Simulation summary

1. Mg5SSe2Te2 (space group No. 44): DFT (LDA) (remark: doubtful) hole effective mass (harmonic mean over directions) 0.714 m_e
2. In2GaP3 (space group No. 119), -2% equibiaxial strain in (110): WC hole effective mass (harmonic mean over directions) 0.150 m_e
3. K2TaNbO6 (space group No. 123), at 4 gigapascals: rev-vdW-DF2 (remark: doubtful) hole effective mass (harmonic mean over directions) 1.515 m_e
4. La2BiAl3O9 (space group Cmmm): DFT (PBE) (remark: doubtful) hole effective mass (harmonic mean over directions) 1.320 m_e
5. GeSiO4 (space group No. 14), uniaxially strained by +1.5% along [001]: DFT (PBEsol) hole effective mass (harmonic mean over directions) 1.297 m_e, E_strained − E_unstrained 1.797 meV atom⁻¹, applied uniaxial stress (σ > 0 for tension) 4.768 GPa
6. cuprite (red copper oxide): DFT (PBEsol) hole effective mass (harmonic mean over directions) 0.346 m_e, modulus of rigidity (Hill average) 5.62 GPa, Hill Young's modulus E_H 16.63 GPa, single-crystal elastic constant C11 140.0 GPa, single-crystal elastic constant C12 125.0 GPa [observed: hole mass = 0.58 m_e (cuprite), shear modulus = 10.3 GPa (single crystal, ultrasonic), Young's modulus = 30.12 GPa, C11 = 121 GPa (cuprite, simple cubic, quoted earlier experiment), C12 = 105 GPa (cuprite, simple cubic, quoted earlier experiment)]
7. Pb2SSe, 2D sheet, biaxially strained in plane by +1%: vdW-DF-cx (remark: doubtful) hole effective mass (harmonic mean over directions) 0.195 m_e
8. GaBN2 (space group No. 189), at 2 gigapascals: GLLB-SC (remark: doubtful) hole effective mass (harmonic mean over directions) 1.586 m_e
9. Sr3HfSnO7 (space group No. 107), +0.75% equibiaxial strain in (001): DFT (PBEsol) hole effective mass (harmonic mean over directions) 1.323 m_e, E_strained − E_unstrained 1.294 meV atom⁻¹, avg. in-plane stress (+ = tension) 2.125 GPa
10. wurtzite AlN (space group P63mc), -0.8% biaxial strain in the (10-10) plane: r2SCAN+D3(BJ) hole effective mass (harmonic mean over directions) 0.688 m_e, E_strained − E_unstrained 1.780 meV atom⁻¹, avg. in-plane stress (+ = tension) -3.493 GPa
11. lithium manganese dioxide (LiMnO2) (space group No. 13): DFT (PBE) (remark: doubtful: the differences between the cells may be largely numerical noise or rounding) hole effective mass (harmonic mean over directions) 0.857 m_e
12. Na2ZrMoO6 (space group No. 146): SCAN (remark: doubtful) hole effective mass (harmonic mean over directions) 3.917 m_e
13. Mo4S6SeTe (space group No. 6): PBE+D3(BJ) hole effective mass (harmonic mean over directions) 0.873 m_e
14. ZrSiN2O (space group Cm): DFT (LDA) hole effective mass (harmonic mean over directions) 1.360 m_e
15. Ba2ZrSnO6 (space group No. 123): DFT (PBEsol) (remark: doubtful) hole effective mass (harmonic mean over directions) 1.153 m_e
16. germanium(II) sulfide (GeS), 2D sheet, biaxially strained in plane by +2.4%: DFT (PBEsol) hole effective mass (harmonic mean over directions) 0.271 m_e, E_strained − E_unstrained 8.052 meV atom⁻¹, mean in-plane stress (σ_xx + σ_yy)/2 (negative in compression) 1.423 N/m
17. magnesium monoxide (MgO) (space group No. 225): DFT (r2SCAN) hole effective mass (harmonic mean over directions) 0.903 m_e
18. TiO2 (space group P42/nmc), on the lattice of HfO2: DFT (PBEsol) hole effective mass (harmonic mean over directions) 1.352 m_e [observed: unstrained TiO2 (anatase, I41/amd): hole mass = 0.8 m_e]
19. Ga2Al5BN8 (space group No. 156), in the In2Al5BN8 lattice: DFT (PBE) hole effective mass (harmonic mean over directions) 0.680 m_e
20. InGa2N3 (space group No. 8): GLLB-SC (remark: doubtful) hole effective mass (harmonic mean over directions) 0.352 m_e
21. iridarsenite (iridium diarsenide): WC hole effective mass (harmonic mean over directions) 0.490 m_e
22. Ba2SrSn3O9 (space group No. 65): DFT (PBE) (remark: doubtful) hole effective mass (harmonic mean over directions) 1.020 m_e
23. K2ClBr (space group No. 99): DFT (PBE) hole effective mass (harmonic mean over directions) 1.282 m_e
24. CdZnTe2 (space group No. 160), +2% equibiaxial strain in (0001): GLLB-SC hole effective mass (harmonic mean over directions) 0.624 m_e